First-principles data

At the optB88-vdW level, CaNiP2Pd (No. 22) shows an average volume per atom of 16.0 Å^3/atom. At the TM level, Al3BP4 (No. 115) shows an average volume per atom of 17.9 Å^3/atom. According to DFT (LDA), HgMg2S6Zn3 (No. 156) has an average volume per atom of 21.0 Å^3/atom. According to PET-OMat-S (machine-learned potential), AlSiTi (No. 153) has an average volume per atom of 15.4 Å^3/atom. According to rev-vdW-DF2, Ba2CdIn2MgPt4 (No. 21) has an average volume per atom of 24.0 Å^3/atom. At the hybrid DFT (HSE06) level, RbKNaRhH6 (P3m1) shows an average volume per atom of 17.4 Å^3/atom. According to revTPSS, Mo2P3 (No. 187) (+0.75% biaxial strain parallel to (0001)) has an average volume per atom of 15.5 Å^3/atom. According to SCAN, L12 Rh3Sc has an average volume per atom of 14.8 Å^3/atom. As measured, it has a volume of 14.81 Å³/atom (diffraction). At the MACE-MPA-0 (machine-learned potential) level, Sc2GeSe (R-3m) shows an average volume per atom of 20.9 Å^3/atom. According to r2SCAN+rVV10, Au2InSnSr (No. 44) has an average volume per atom of 24.5 Å^3/atom. At the DFT (r2SCAN) level, Pb5S2Se3 (No. 139) shows an average volume per atom of 28.4 Å^3/atom. At the PET-MAD-S 1.6 (machine-learned potential) level, NiAs-type CuSn (No. 194) (+1% biaxial strain parallel to (0001)) shows an average volume per atom of 18.9 Å^3/atom. In experiments on unstrained CuSn (P63/mmc), the volume is 19.33 Å³/atom (diffraction). At the hybrid DFT (HSE06) level, F6MoSr (No. 149) (+0.8% biaxial strain parallel to (11-20)) shows an average volume per atom of 17.3 Å^3/atom. At the rigid-ion Morse (force field) level, BaO6SrZr2 (No. 146) shows an average volume per atom of 16.1 Å^3/atom. According to DFT (r2SCAN), half-Heusler BiCoZr (-2% uniaxial strain parallel to [110]) has an average volume per atom of 19.6 Å^3/atom. At the DFT-PBEsol level, RbLiTeI6 (P312) shows an average volume per atom of 44.1 Å^3/atom. According to DFT-PBEsol, Li2O (No. 136) (-3.6% biaxial strain parallel to (110)) has an average volume per atom of 8.8 Å^3/atom. Experimentally, unstrained Li2O (Fm-3m) has a volume of 8.18 Å³/atom (diffraction). According to mBEEF, NbSiTi (No. 139) has an average volume per atom of 15.5 Å^3/atom. At the DFT-PBEsol level, AuCo2Hf (No. 123) shows an average volume per atom of 13.8 Å^3/atom. According to DFT (LDA), H2La2SSe (No. 164) has an average volume per atom of 17.9 Å^3/atom. At the DFT (r2SCAN) level, NbV5 (No. 65) shows an average volume per atom of 14.1 Å^3/atom. At the DFT (LDA) level, OsTa2 (No. 164) shows an average volume per atom of 16.0 Å^3/atom. According to DFT-PBEsol, Si3Sn (No. 166) (+3% biaxial strain parallel to (0001)) has an average volume per atom of 24.4 Å^3/atom. At the DFT (r2SCAN) level, ZrGeO4 (I41/amd) shows an average volume per atom of 11.8 Å^3/atom. In experiments on ZrGeO4 (I41/a), the volume is 10.41 Å³/atom (diffraction).